Mg(NH3)2Br2 in Pnma; HSE; calculated direct band gap: 5.60 eV; calculated energy gap including spin-orbit interaction: 5.53 eV
RbAg₃Se₂ in C2/m, #12; r2SCAN + SOC; valence-band spin splitting: 0.00 meV; coefficient α of the SOC-induced valence-band spin splitting: 0.00 eV Å; CB spin splitting: 0.00 meV; spin-splitting coefficient α_CB: 0.00 eV Å
Y8Sb3Te4S in R-3m; r2SCAN+rVV10; mean ε2 over 800–2500 nm (interband only, no Drude term): 14
NaCu₃TiTe₄ in P4̄3m, #215; r2SCAN + SOC; r2SCAN+SOC band gap: 1.24 eV
Gd₃Mg₃PtGe₂ in P6̄2m, #189; r²SCAN; Gd 5d PDOS per atom integrated over occupied states: 2.3; DOS-weighted average of E − E_F over occupied Gd 5d states: -2.06 eV; Gd 4f PDOS per atom integrated over occupied states: 7.0; DOS-weighted average of E − E_F over occupied Gd 4f states: -5.38 eV; Pt 5d PDOS per atom integrated over occupied states: 9.2; DOS-weighted average of E − E_F over occupied Pt 5d states: -3.29 eV
elpasolite Cs₂NaFeCl₆; HSE; maximum absolute local magnetic moment on Fe (atomic-sphere integration): 4.13 μ_B [expt.: ordered moment 3.4 μB (for Fe, 1.5 K, neutron powder diffraction)]
RuBi₄ in P4/nbm, #125; r2SCAN+rVV10; minimum Ru–Bi interatomic distance: 2.87 Å
Sr₂AuZn₃Ge₄ in P4̄m2, #115; r²SCAN; ε″ (interband, 0.5 eV): 80; ε″ (interband, 0.75 eV): 43; ε″ (interband, 1 eV): 29; ε″ (interband, 1.25 eV): 15; ε″ (interband, 1.5 eV): 9.5; ε″ (interband, 2 eV): 15